## alpha-CF₄, pressure: 1 GPa
rVV10 results
remark: doubtful
mh* (harmonic average over directions): 6.711 m₀

## CoRh₃As₄P₄ (space group No. 1)
MACE-MPA-0 (machine-learned potential) results
volume per atom: 16.0 A^3/atom

## AlB2-type VB₂, (0001) biaxial strain, ε∥ = -2.4%, ε⊥ = 0
LDA results
lowest ω_opt(Γ) (< 0 if imaginary): 528.2 cm^-1

## In₄GaN₅ (space group No. 82)
r2SCAN0 results
computed minimum direct energy gap: 1.775 eV
expt.: Ga0.2In0.8N (alloy, P63mc): band gap = 0.98 eV (film, 10 K, photoluminescence)

## Zr₂Ta₃Cr (space group No. 166), ε = +2.4% along [11̄00], all other strain components zero
HSE06 results
computed E_gap: 0.00 eV

## NiPtBi₃ (space group No. 11), ε = +1.5% along [001], all other strain components zero
HSE06 results
electronic DOS in a window of about ±0.2 eV centered on the Fermi energy: 0.407 states/eV per atom
strain energy per atom: 1.298 meV per atom
stress along the uniaxial loading direction (positive for tension): 1.263 GPa

## Co₅AlSi₄ (space group No. 123)
HSE06 results
remark: doubtful: it includes the strain energy of another functional's geometry
E_form: -0.44 eV per atom

## GeH₄ (space group No. 51)
mTASK results
electronic DOS in a window of about ±0.2 eV centered on the Fermi energy: 0.130 states/eV per atom

## Cs2Cd2PBi (space group P4mm)
PBEsol results
electronic DOS in a window of about ±0.2 eV centered on the Fermi energy: 0.074 states/eV per atom

## AgGaS₂ (space group No. 156), +3% [112̄0] uniaxial strain
HSE06 results
computed E_gap: 1.52 eV
expt.: unstrained AgGaS2 (chalcopyrite, I-42d): band gap = 2.7 eV (298 K)

## Pd₃Cu₇ (space group No. 12)
HSE06 results
electronic DOS in a window of about ±0.2 eV centered on the Fermi energy: 0.204 states/eV per atom

## LaCuOS (space group P4/nmm)
DD-r2SCANH results
computed E_gap: 3.11 eV
expt.: band gap = 3.1 eV

## Sc₂AsSbO₈ (space group No. 65)
AM05 results
computed minimum direct energy gap: 1.216 eV

## Ga₂AlN₂P (space group No. 156), pressure: 5 GPa
r2SCAN results
volume per atom: 13.4 A^3/atom

## TiRuAl₂ (space group No. 216)
r2SCAN results
me*: 0.44 m₀

## Cr₄CN (space group No. 119)
MACE-MPA-0 (machine-learned potential) results
E_form: -0.17 eV per atom